DFT results

| compound | space group | system | theory | atomic volume [Å³/atom] | measured |
|---|---|---|---|---|---|
| cubic perovskite AlBiO3 | Pm-3m | - | PBE | 10.9 | - |
| Rb2Sn2H5Br | P4/mmm, no. 123 | external pressure of 1 GPa | r²SCAN+rVV10 | 20.2 | - |
| Al2AsSb | R3m, no. 160 | - | PBE+D3 | 26.4 | - |
| CsCl-type RuZr | - | - | revPBE | 17.7 | volume 17.21 Å³/atom (diffraction) |
| K2OsCl4Br2 | Imm2, no. 44 | external pressure of 0.5 GPa | PBE | 28.3 | - |
| SnZnSSe | Pmc2_1, no. 26 | - | rVV10 | 27.5 | - |
| gallium(III) phosphide | - | under uniaxial strain of +1% in the [110] direction | r2SCAN | 20.3 | unstrained GaP (F-43m): volume 20.24 Å³/atom (diffraction) |
| Zr2TiNiSi4 | Pm | -3% uniaxial strain along [010] | PET-OMat-S (machine-learned potential) | 15.5 | - |
| tetragonal SrSnO3 | I4/mcm | +2.25% uniaxial strain along [001] | PBEsol | 13.4 | unstrained SrSnO3 (Pnma): volume 13.07 Å³/atom (diffraction) |
| Co3PtGeSi3 | R3, no. 146 | -1.2% (0001) biaxial strain | PBE | 12.0 | - |
| NaTlSb2Se4 | C2/m | -1% uniaxial strain along [001] | PBE | 28.3 | - |
| ScAlN2 | P4/mmm, no. 123 | +2% (110) biaxial strain | PET-OMat-S (machine-learned potential) | 10.5 | - |
| VWC2 | Pmm2, no. 25 | - | revTPSS | 9.8 | - |
| wurtzite indium(III) phosphide | P6_3mc, no. 186 | +1% (0001) biaxial strain | PET-OMAD-S+D3(BJ) (machine-learned potential) | 25.0 | unstrained InP (F-43m): volume 25.03 Å³/atom (diffraction) |
| manganese(II) telluride | F-43m, no. 216 | external pressure of 3 GPa | MACE-MPA-0 (machine-learned potential) | 30.3 | MnTe (P63/mmc) at ambient pressure: volume 24.89 Å³/atom (diffraction) |
| germanium | I4/mmm, no. 139 | - | RPBE+SOC | 26.3 | Ge (Fd-3m): volume 22.63 Å³/atom (298 K, diffraction) |